crystal & space group & system & method & remark & result & measured \\
\hline
TiTa$_3$C$_4$ & Pm$\bar{3}$m, #221 & - & MS2 & - & volume 10.8 Å³/atom & - \\
NiSi2 & Fm-3m & +0.75% biaxial strain in the (001) plane & DFT-r2SCAN & - & density of states within about 0.2 eV of the Fermi level 0.274 states/eV per atom; mean Fermi velocity 6.729 10⁵ m/s; energy relative to the unstrained cell 0.264 meV/atom; mean in-plane stress, positive in tension 0.876 GPa & - \\
Y$_2$SrS$_3$ & P$\bar{3}$m1, #164 & starting from P$\bar{3}$m1 structure 1 & rSCAN & doubtful: it includes the strain energy of another functional's geometry & formation energy -2.32 eV/atom & - \\
NiAgI$_4$ & C2, #5 & - & optB88-vdW & - & largest spin moment on one atom 1.210 μB & - \\
defect chalcopyrite manganese selenogallate & - & ferromagnetic alignment & DFT-HSE06 & - & largest spin moment on one atom 4.438 μB & MnGa2Se4 (I-4): ordered moment = 4.8 μB (for Mn, neutron powder diffraction at 4.2 and 3 K) \\
CaSeF & C2/m, #12 & - & AM05 & - & electron effective mass 0.77 m_e & - \\
Zr$_3$SSe$_3$Te$_2$ & P3m1, #156 & +1.2% (0001) biaxial strain & rev-vdW-DF2 & - & density of states within about 0.2 eV of the Fermi level 0.236 states/eV per atom; energy relative to the unstrained cell 2.399 meV/atom; mean in-plane stress, positive in tension 1.288 GPa & - \\
Sc4AlC2Pb & P-6m2 & - & DFT-HSE06 & without LO-TO splitting & highest zone-center phonon 570 cm-1 & - \\
NbTaZnPb$_3$O$_9$ & P3m1, #156 & - & DFT-PBEsol & - & volume 13.3 Å³/atom & - \\
SnCdSeTe & R3m & - & r2SCAN+rVV10 & - & density 6.734 g/cm³; mean distance to the nearest neighbour 2.962 Å; lattice constant a 4.245 Å; lattice constant c 41.49 Å; mean distance from the Cd site to its first shell of neighbours 2.923 Å & - \\
VAu$_3$SSe$_3$ & R3m, #160 & - & DFT-r2SCAN & - & volume 26.5 Å³/atom & - \\
C$_4$H$_8$N$_3$O$_4$As & P1, #1 & under 1 GPa pressure & HSE06+D3(BJ) & doubtful & hole mass (harmonic mean over directions) 4.652 m_e & - \\